Formula  Space group  Case  lab value  Method  Remark  Result
C15 MgCu2  -  (211)-oriented surface  -  DFT-r2SCAN  -  specific surface energy 1.44 J m-2
hexagonal Li32TiTa31O64  P-6m2, No. 187  -  -  DFT-r2SCAN  -  D_calc 9.46 g cm⁻³; signed distance to the hull of all other phases (positive above) 3 meV/atom; cohesive energy 6.37 eV atom⁻¹; DOS(E_F) 0.05 per eV per atom
antiperovskite Yb3SnO  Pm-3m  -  volume 22.63 Å³/atom (diffraction)  DFT-r2SCAN  -  volume per atom 21.6 Å3/atom
Sr2NiRh2  Cmce  -  -  DFT-r2SCAN  -  plasma energy along the a direction 4.60 eV; ħω_p,b 0.36 eV; ω_p,c 3.01 eV
monoclinic Li5TaO5  C2/m, No. 12  (110)-oriented surface  -  DFT-r2SCAN  -  specific surface energy 0.81 J m-2
wolframite-type MgWO4  P2/c  -  density 6.8 g/cm³ (monoclinic)  r²SCAN+rVV10  -  D_calc 6.96 g cm⁻³; cohesive energy 6.30 eV atom⁻¹
rhombohedral KDyO2  R-3m, No. 166  (10-14)-oriented surface  -  DFT-r2SCAN  4f levels left out  valence band maximum below the vacuum level 4.03 eV
hexagonal Ta2AuAl3  P63/mmc, No. 194  -  -  DFT-r2SCAN  -  E_f -0.43 eV atom⁻¹